With PBEsol, we obtain for IrCoNi₂Si₄ (space group Pm, monoclinic) (+1.2% biaxial strain in the (001) plane) an atomic volume of 13 Å³ per atom.

Calculations on ordered Cd₀.₃₇₅Mg₀.₆₂₅S (space group P3m1, trigonal) with PBE yield an atomic volume of 24 Å³ per atom.

With LDA, we obtain for CsO₃Cl (space group P2₁/m, monoclinic) an atomic volume of 20 Å³ per atom. In experiments on CsO3Cl (R3m), the volume is 19.67 Å³/atom (298 K, diffraction).

With r²SCAN, we obtain for Ga-II (space group I-43d, cubic) (+1.6% uniaxial strain along [111]) an atomic volume of 18 Å³ per atom. As measured, unstrained Ga (Cmcm) has a volume of 18.68 Å³/atom (257 K, diffraction).

Calculations on Hg3SeTe2 (space group C222) with r²SCAN yield an atomic volume of 30 Å³ per atom.

With rVV10, we obtain for SnWS₂Se₂ (space group P3m1, trigonal) an atomic volume of 23 Å³ per atom.

Calculations on Bi₂MnAlO₆ (space group P4/mmm, tetragonal) with PET-OMat-S (machine-learned potential) yield an atomic volume of 11 Å³ per atom.

With MACE-MPA-0 (machine-learned potential), we obtain for Ti3AlN4 (space group R-3m) an atomic volume of 9 Å³ per atom.

Calculations on K₂NaSbCl₆ (space group Fm-3m, cubic) with RPBE yield an atomic volume of 34 Å³ per atom.

With PBEsol, we obtain for ScTiCu₂ (space group P4/mmm, tetragonal) (-1.2% biaxial strain in the (001) plane) an atomic volume of 15 Å³ per atom.

Calculations on ordered PtSi₀.₂₅Ge₀.₇₅ (space group Pm, monoclinic) (-2.4% biaxial strain in the (001) plane) with PET-OMat-S (machine-learned potential) yield an atomic volume of 18 Å³ per atom.

With RPBE, we obtain for PbSi₅C₆ (space group P31m, trigonal) an atomic volume of 12 Å³ per atom.

With PBE, we obtain for orthorhombic LaInO₃ (+1% biaxial strain in the (001) plane) an atomic volume of 15 Å³ per atom. As measured, unstrained LaInO3 (Pnma) has a volume of 13.97 Å³/atom (295 K, diffraction).

Calculations on Co2PAs (space group Pmc21) with PBEsol yield an atomic volume of 12 Å³ per atom.

With PBEsol, we obtain for Bi₂O₃ (space group Fdd2, orthorhombic) an atomic volume of 16 Å³ per atom. As measured, Bi2O3 (P-421c) has a volume of 16.88 Å³/atom (diffraction).

Calculations on LaYGa₂O₆ (space group P4/mmm, tetragonal) (at 12 GPa) with SevenNet-l3i5 (machine-learned potential) yield an atomic volume of 11 Å³ per atom.